{"formula": "Mo3Se4Te2", "sg": "No. 156", "case": "under an applied pressure of 3 GPa", "xc": "rev-vdW-DF2", "volume [Å³ per atom]": 21}
{"formula": "ScTi3Co8", "sg": "No. 160", "xc": "r2SCAN", "volume [Å³ per atom]": 12}
{"formula": "Ir2TiGa", "sg": "Fm-3m", "xc": "PET-MAD-S 1.6 (machine-learned potential)", "volume [Å³ per atom]": 14}
{"formula": "calcium ferrite-type CaAl2O4", "sg": "Pnma", "case": "at 16 GPa", "expt.": "CaAl2O4 (P21/c) at ambient pressure: volume 12.73 Å³/atom (diffraction)", "xc": "PBEsol", "volume [Å³ per atom]": 9}
{"formula": "Au2InBi", "sg": "No. 123", "case": "uniaxially strained by -1.5% along [100]", "xc": "PBEsol", "volume [Å³ per atom]": 24}
{"formula": "ordered ZnS0.25Te0.75", "sg": "No. 215", "xc": "LDA", "volume [Å³ per atom]": 24}
{"formula": "ScPt6Bi", "sg": "P4/mmm", "xc": "PBEsol", "volume [Å³ per atom]": 16}
{"formula": "cubic double perovskite Sr2WCdO6", "xc": "r2SCAN", "volume [Å³ per atom]": 14}
{"formula": "GeSi5", "sg": "No. 164", "xc": "CHGNet 0.3.0 (machine-learned potential)", "volume [Å³ per atom]": 21}
{"formula": "ordered Pb3Cd2Se2Te0.5S2.5", "sg": "No. 6", "case": "uniaxially strained by -4.5% along [100]", "xc": "r2SCAN", "volume [Å³ per atom]": 26}
{"formula": "ZrNiGe", "sg": "Pnma", "case": "+1% uniaxial strain along [100]", "xc": "r2SCAN", "volume [Å³ per atom]": 16}
{"formula": "TaW2Ti4Cu2", "sg": "No. 12", "xc": "MACE-MPA-0 (machine-learned potential)", "volume [Å³ per atom]": 16}
{"formula": "Ga2InP3", "sg": "No. 156", "xc": "GFN1-xTB (tight binding)", "volume [Å³ per atom]": 23}
{"formula": "Ti3WAlCo", "sg": "No. 38", "xc": "PBEsol", "volume [Å³ per atom]": 15}
{"formula": "AuGe4P2", "sg": "No. 12", "xc": "HSE06", "volume [Å³ per atom]": 20}
{"formula": "Mo3Ni5", "sg": "No. 25", "xc": "PBEsol", "volume [Å³ per atom]": 12}
{"formula": "W2MoSe3STe2", "sg": "P1", "case": "P1 order with 38% unlike pairs", "xc": "HSE06+D3", "volume [Å³ per atom]": 21}
{"formula": "hexagonal close-packed Li", "expt.": "volume 21.34 Å³/atom (78 K, diffraction)", "xc": "PBEsol", "volume [Å³ per atom]": 20}
{"formula": "CeRhIn", "sg": "No. 189", "case": "ε_biax = -0.75% in the (0001) plane", "xc": "r2SCAN", "volume [Å³ per atom]": 22}
{"formula": "HfRhP", "sg": "No. 62", "xc": "HSE06", "volume [Å³ per atom]": 15}
{"formula": "K4InBrCl4", "sg": "No. 8", "case": "ε_biax = -2.4% in the (001) plane", "xc": "r2SCAN", "volume [Å³ per atom]": 31}
{"formula": "Cr2FeN", "sg": "No. 194", "xc": "LDA", "volume [Å³ per atom]": 9}
{"formula": "Au2Nb2SeS5", "sg": "Cm", "xc": "SevenNet-0 (machine-learned potential)", "volume [Å³ per atom]": 19}
{"formula": "RhNi7", "sg": "Fm-3m", "xc": "r2SCAN", "volume [Å³ per atom]": 11}